Computed values

TlCoCl3 [P63/mmc] by r2SCAN+U => average volume per atom 24.8 A^3/atom
Mn3Ta2O8 [No. 88] by r2SCAN+U => average volume per atom 12.0 A^3/atom; vs lab value: volume 11.81 Å³/atom (100 K, diffraction)
Y7Ga2Te2 [No. 44] by r2SCAN => average volume per atom 28.0 A^3/atom
LiCdPdF6 [P42nm] by r2SCAN => average volume per atom 12.8 A^3/atom
CaTi4Rh5 [No. 123] by r2SCAN => average volume per atom 15.9 A^3/atom
Ag2AlSn [P4/mmm] by r2SCAN => average volume per atom 19.2 A^3/atom
NiPt3 [Pmmm] by r2SCAN => average volume per atom 14.3 A^3/atom
Sc2CrMn3 [No. 194] by r2SCAN => average volume per atom 17.3 A^3/atom
Cu3InTiTe4 [P21/m] by r2SCAN+rVV10 => average volume per atom 26.1 A^3/atom
C18H30N8NiO10 [No. 2] by r2SCAN+rVV10 => average volume per atom 8.6 A^3/atom
SrCu2Si [No. 63] by r2SCAN => average volume per atom 19.0 A^3/atom
MnFeO4 [No. 13] by r2SCAN+U => average volume per atom 9.5 A^3/atom
C14H14N2 [P-1] by r2SCAN+rVV10 => average volume per atom 9.1 A^3/atom
Ra3UO6 [No. 14] by r2SCAN => average volume per atom 19.8 A^3/atom
Ti3Mo3Ga2 [No. 155] by r2SCAN => average volume per atom 15.5 A^3/atom
C6H5N3OS [No. 4] by r2SCAN+rVV10 => average volume per atom 10.0 A^3/atom; vs lab value: volume 10.86 Å³/atom (diffraction)
AcBeGeH [P3m1] by r2SCAN => average volume per atom 17.5 A^3/atom
CsLiPuBr6 [P-31c] by r2SCAN+U => average volume per atom 40.2 A^3/atom
Ca3Pd2Au9 [No. 71] by r2SCAN => average volume per atom 20.4 A^3/atom
RbBaPTe4 [No. 11] by r2SCAN+rVV10 => average volume per atom 38.4 A^3/atom
C17H12N2O4 [No. 2] by r2SCAN+rVV10 => average volume per atom 9.8 A^3/atom
ScCrTaO6 [No. 102] by r2SCAN+U => average volume per atom 11.0 A^3/atom
Ba2RhCuSb2 [P-6m2] by r2SCAN+rVV10 => average volume per atom 28.8 A^3/atom
In3SbSe2 [No. 139] by r2SCAN+rVV10 => average volume per atom 25.7 A^3/atom